Calculated properties

PET-OMat-S (machine-learned potential) predicts that hexagonal YVB₄ (P6/mmm, No. 191) has a lowest optical phonon at the zone centre (negative if imaginary) of 212.8 cm⁻¹. r²SCAN+rVV10 gives orthorhombic TiAg (Pmma, No. 51) a density of states within about 0.2 eV of the Fermi level of 0.734 states/eV per atom, a mean Fermi velocity of 3.900 10⁵ m/s, a spin polarisation near the Fermi level of -1.37 % and a largest spin moment on one atom of 1.124 μB. HSE06 hybrid DFT gives Y3NiAl5 (P-62m) an energy of formation of -0.65 eV/atom. PBEsol+D3 gives tetragonal mercuric selenide (P4₂/mnm, No. 136) a volume of 29.8 Å³/atom. Experiment gives HgSe (F-43m) a volume of 28.07 Å³/atom (diffraction). DFT (PBEsol) predicts that beta-PdCu has a bulk modulus of 185 GPa. mBEEF predicts that Zr2InC MAX phase (P63/mmc) (remark: doubtful: it includes the strain energy of another functional's geometry) has an energy of formation of -0.84 eV/atom. r2SCAN meta-GGA predicts that KMgPCl6 (P312) (remark: without LO-TO splitting) has a top optical phonon of 366 cm-1. r2SCAN meta-GGA predicts that trigonal BaZnOTe (P3m1, No. 156) has an energy of formation of -1.83 eV/atom.